Crystal	Symmetry	System	experiment	Theory	Cell volume per atom [Å³ per atom]
InGaAsSb	P4/mmm, No. 123	-	-	optB88-vdW	25.3
Nb3Co2Al3	P-62m, No. 189	-	-	PBEsol	15.0
BaSn2Te3	P-3m1, No. 164	-1.2% uniaxial strain along [0001]	-	PET-OMat-S (machine-learned potential)	36.7
CdAl4Sb4Se	R3m, No. 160	-1.2% uniaxial strain along [11-20]	-	HSE06	29.1
Ba2SnTe3	C2/c	at 4.5 GPa	-	PBEsol	35.0
VNiSi	Pnma	-	-	PBEsol	11.9
CH4 (methane)	I-43m, No. 217	at 0.5 GPa	-	vdW-DF	9.6
A15 V3Pd	-	-	volume 13.96 Å³/atom (diffraction)	PBEsol	13.4
C2H5N7O4	P21/c, No. 14	-	volume 9.37 Å³/atom (153 K, diffraction)	rVV10	9.3
SrLa2RuO6	R-3, No. 148	-	-	SevenNet-l3i5 (machine-learned potential)	15.4
B6As5Sb	Cm, No. 8	-1% biaxial strain in the (001) plane	-	r²SCAN	14.2
Mg4Se2I3Br	Cm	-	-	r2SCAN+D3(BJ)-ATM	27.5
CaSnS3	Pm-3m, No. 221	at 12 GPa	-	vdW-DF-cx	21.9
Ca2TiO4	I4/mmm, No. 139	-	-	r²SCAN	12.5
RhAgPtAl5	P3m1, No. 156	-	-	PBEsol	15.7
USnS	P4/nmm, No. 129	-	-	rVV10	23.7
SiGe3	P3m1, No. 156	+1.5% biaxial strain in the (0001) plane	-	PBEsol	22.5
Cs2KMoF6	Fm-3m, No. 225	-	-	optPBE-vdW	20.1
Fe7Ni2	P-3m1, No. 164	+2.4% biaxial strain in the (0001) plane	-	PBEsol	11.5
In3Ga2AsSb4	R3m, No. 160	-0.5% biaxial strain in the (0001) plane	-	r²SCAN	31.1
POF	P21, No. 4	-	-	rVV10	15.9
InGa7Se5S3	P3m1, No. 156	-	-	r2SCAN+D3(BJ)	23.9
MoVS3Se	Pm, No. 6	-	-	r2SCAN+rVV10	18.1
Y2AlSi	Amm2	-	-	WC	22.8
InSeCl7	P1, No. 1	at 4 GPa	-	MACE-MPA-0+D3(BJ) (machine-learned potential)	24.0
2H-tungsten ditelluride	P63/mmc, No. 194	-	-	rev-vdW-DF2	25.5
Pt3Ni3Cd2	Pmmm, No. 47	-	-	MACE-MPA-0 (machine-learned potential)	14.9
Rh5Ge	C2/m, No. 12	at 9 GPa	-	PBEsol	13.2
In4Ga2AlAs7	C2, No. 5	+0.8% biaxial strain in the (001) plane	-	PBEsol	26.0
Sr12Ag2InGa	Cmmm	-	-	r²SCAN	42.8
Ti5NbCo6	Immm, No. 71	-	-	r²SCAN	12.9
Hf2Ga2C	R-3m	-	-	PET-MAD-S 1.6 (machine-learned potential)	17.2